DFT results

Formula, Space group, Functional, Result, observed
monoclinic TaLaSr2O6, P21/c, r2SCAN meta-GGA, average electron effective mass 0.99 m₀, -
monoclinic RuTe2O6, P21/c, r2SCAN meta-GGA, valence-band separation E_v1 − E_v2 within the VBM spin channel 0.00 eV, -
LaMg7Zn5, Imm2, r2SCAN meta-GGA, L* value 90; redness (a*) -1; b* (CIELAB color) 3; C* value in CIELAB color space 3, -
CaF2, Fm-3m, r2SCAN meta-GGA, B/G 2.03; longitudinal sound velocity 6.79 km s⁻¹; transverse sound velocity 3.71 km s⁻¹; v_m 4.13 km s⁻¹; Debye characteristic temperature 518 K; glass limit of κ_lat 1.4 W/(m·K), "longitudinal speed of sound = 6.679 km/s (295.5 K, Hill average of single-crystal constants), transverse speed of sound = 3.62 km/s (fluorite), Debye temperature = 508 K (calorimetric, low-temperature heat capacity)"